Simulation summary

Compound & Symmetry & measured & Method & Mean atomic volume [A^3/atom] \\
\hline
LiMgNb$_{3}$O$_{9}$ & P3c1 & - & DFT (r2SCAN) & 11.6 \\
LaAl & Cmcm & - & r2SCAN+rVV10 & 26.2 \\
CsLaW2O8 & I-4 & - & DFT (r2SCAN) & 16.4 \\
PtTe & R$\bar{3}$m & volume 22.65 Å³/atom (diffraction) & vdW-DF-cx & 22.7 \\
EuPt$_{3}$B & P4mm & - & DFT (r2SCAN) & 16.2 \\
SrHgO$_{2}$ & R$\bar{3}$m & SrHgO2 (P3221): volume 20.14 Å³/atom (diffraction) & r2SCAN+rVV10 & 19.9 \\
Rb$_{3}$Na$_{5}$Ti$_{4}$O$_{12}$ & P2 & - & r2SCAN+rVV10 & 14.3 \\
filled skutterudite BaRu$_{4}$Sb$_{12}$ & - & - & DFT (r2SCAN) & 24.3 \\
germanium diphosphide & Pa$\bar{3}$ & - & DFT (r2SCAN) & 17.7 \\
NaNb$_{2}$S$_{4}$ & P2/m & - & DFT (LDA) & 19.2 \\
LiZnBO$_{3}$ & C2/c & - & hybrid DFT (HSE06) & 10.1 \\
NaRe$_{2}$O$_{6}$ & Fm$\bar{3}$m & - & DFT (r2SCAN) & 12.1 \\
silicon hexaboride & R$\bar{3}$m & SiB6 (Pm-3m): volume 10.06 Å³/atom (diffraction) & DFT (r2SCAN) & 9.2 \\
silicon monoselenide & Cmcm & - & r2SCAN+rVV10 & 24.6 \\
α-beryllium bromide & - & volume 26.77 Å³/atom (diffraction) & r2SCAN+rVV10 & 26.2 \\
CaAgTeF & P4/nmm & - & r2SCAN+rVV10 & 20.4 \\